First-principles data

Sr2In3 [C2/m], Cd substituting for In (9-fold site), 1 in 18 | r2SCAN meta-GGA | lattice constant a 11.10 Å | lattice constant b 11.17 Å | lattice constant c 5.235 Å | mean distance from the doped site to its 9 nearest neighbours 3.354 Å | change in volume per atom -0.172 %
ZrPd7As2 [I4/mmm], (100) surface, 4.0 Å film | vdW-DF2 | work function 5.0 eV
Ba3AsPS8 [No. 156] | DFT-LDA | median energy of the optical transitions 5.719 eV
LaLuAl2O6 [No. 44], neutral Vac_Lu center, 40-atom cell | r2SCANh | calculated widest gap near the Fermi level 5.119 eV | calculated gap between filled and empty levels 0.446 eV | net spin moment of the cell 2.999 μB | largest spin moment on one atom 0.554 μB
(0001) Pt2Te surface [No. 194], 13.0 Å film | HISS | calculated band gap 0.0 eV
Nb2RuTe4 [No. 12] | DFT (PBEsol) | bulk modulus 102 GPa
Ba3MgTaNbO9 [No. 156], neutral Vac_Ba center (site 2 of 3), 30-atom cell | BLYP | net spin moment of the cell 1.997 μB | largest spin moment on one atom 0.317 μB
Cd3ZnSe3Te [Pm], Hg substituting for Zn, 1 in 4 | DD-PBE0 | calculated widest gap near the Fermi level 1.382 eV | calculated gap between filled and empty levels 1.382 eV
NaMnO4 [No. 14], Fe_Mn center, 1 in 4 | r2SCAN meta-GGA | substitution energy 2.9 eV
(11-20) LaLuO3 surface [No. 156], 7.5 Å film | HSE06@PBE | calculated smallest direct gap 4.650 eV; vs experiment: bulk LaLuO3 (perovskite, Pnma): optical gap = 5.6 eV
Sc6P2S3O [No. 2], neutral Vac_Sc center (next to 2 O, 1 P and 3 S), 36-atom cell, from the pure elements | HSE06 hybrid DFT (remark: doubtful: it includes the strain energy of another functional's geometry) | formation energy 0.7 eV
ordered Ga0.25Al0.75N [No. 4], In_Ga center, 1 in 4 | RS-DDH+SOC | calculated widest gap near the Fermi level 5.158 eV | calculated gap between filled and empty levels 5.158 eV; vs experiment: Ga0.25Al0.75N (alloy, wurtzite, P63mc): band gap = 5.25 eV (film, 300 K, deep-UV photoluminescence)
MgRuIn2 [No. 63] | SevenNet-0 (machine-learned potential) | bulk modulus 68 GPa
Ta2WMoC4 [No. 156] | HSE06 hybrid DFT | density of states within about 0.2 eV of the Fermi level 0.329 states/eV per atom
MgScPt [Pnma], (001) surface, 8.3 Å film | DFT-LDA | work function 3.6 eV
MgZnGaAl2 [I4mm] | N12 | density of states within about 0.4 eV of the Fermi level 0.238 states/eV per atom